At the DFT-r2SCAN level, Nb5Si3 (space group I4/mcm) (remark: without LO-TO splitting) shows a highest Γ-point phonon frequency of 475 cm^-1.

According to r2SCAN+rVV10, monoclinic niobium oxydiiodide (space group C2, no. 5) has a highest phonon frequency ω_max of 876 cm^-1, an ωLO,max at Γ of 742 cm^-1, an arithmetic mean of the phonon frequencies of 197 cm^-1, a θD (from mean phonon frequency) of 378 K, a largest gap in the phonon spectrum of 120 cm^-1 and a vibrational zero-point energy of 36.6 meV per atom.

At the DFT-r2SCAN level, monoclinic MgBe₂S₃ (space group Cc, no. 9) (temperature: 300 K) shows a median mean free path (MFP) of heat-conducting phonons of 120 nm, a median vg of heat-carrying phonons of 4.0 km s⁻¹ and a median lifetime of heat-carrying phonons of 25 ps.

As measured, Rb2LiGaF6 (R-3m) has a volume of 14.17 Å³/atom (diffraction). According to DFT-r2SCAN, rhombohedral Rb₂LiGaF₆ (space group R3̄m, no. 166) has a volume of 14.0 Å³ per atom.

At the r2SCAN+U and HSE06 level, tetragonal GaSnMoO₆ (space group P4₂nm, no. 102) shows a highest polar longitudinal optical phonon frequency of 789 cm^-1.

According to r2SCAN and r2SCAN+rVV10, alpha-ZrNI (space group Pmmn) has a static εr of 15.6.

At the HSE06 + SOC level, orthorhombic Hg₂CdTe₂Se (space group Cmc2₁, no. 36) shows an intrinsic σ/τ along c at 300 K of 0.0072 ×10¹⁸ per Ω m s, an intrinsic σ/τ along c at 600 K of 0.21 ×10¹⁸ per Ω m s and an intrinsic σ/τ along c at 900 K of 0.77 ×10¹⁸ per Ω m s.

At the DFT-r2SCAN level, tetragonal Y₂MgCu₂ (space group P4/mbm, no. 127) shows an average on-site harmonic force constant for yttrium of 79 N/m, an average on-site harmonic force constant for magnesium of 54 N/m and an average on-site harmonic force constant for copper of 60 N/m.

According to r2SCAN+U and HSE06, Mg2NbVO6 (space group R3) has an effective e33 along the optimum direction of 0.91 C/m2, a maximum longitudinal piezoelectric strain constant of 4.2 pC/N, a largest shear piezoelectric modulus d of 8.0 pC/N, a magnitude of the hydrostatic piezoelectric coefficient dh of 1.7 pC/N, a piezoelectric voltage constant g33 maximized over crystal orientation of 19.3 mV m/N and a max. thickness-mode k² of 1.4 %.

In the lab, MnTe (P63/mmc) shows a refractive index of 3.26 (at 589 nm). In the lab, MnTe (hexagonal, P63/mmc) shows an electronic permittivity of 11.5 (single crystal, 300 K, unpolarised light, Kramers-Kronig of IR reflectance). At the r2SCAN+rVV10 and HSE06 level, rocksalt manganese monotelluride shows an optical dielectric constant of 10.4, an ionic dielectric constant of 15.1, an index of refraction of 3.22, a birefringence of 0.000, an optical reflectivity at photon energies below Eg of 0.277 and an electronic polarisability of 8.79 Å³ per formula unit.

At the HSE06 + SOC level, electrons in BiPO4 (space group P21/m) shows a Seebeck coefficient α for a doping density of 1e+18/cm³ at 600 K of -755 μV/K, a Seebeck coefficient α for a doping density of 1e+19/cm³ at 600 K of -557 μV/K, a Seebeck coefficient α for a doping density of 1e+20/cm³ at 600 K of -360 μV/K and a Seebeck coefficient α for a doping density of 1e+21/cm³ at 600 K of -172 μV/K.

At the HSE06 + SOC level, holes in the valence band of tetragonal HgAl₂Te₄ (space group I4̄, no. 82) shows a Seebeck coefficient α for a doping density of 1e+18/cm³ at 900 K of 658 μV/K, a Seebeck coefficient α for a doping density of 1e+19/cm³ at 900 K of 462 μV/K, a Seebeck coefficient α for a doping density of 1e+20/cm³ at 900 K of 276 μV/K and a Seebeck coefficient α for a doping density of 1e+21/cm³ at 900 K of 120 μV/K.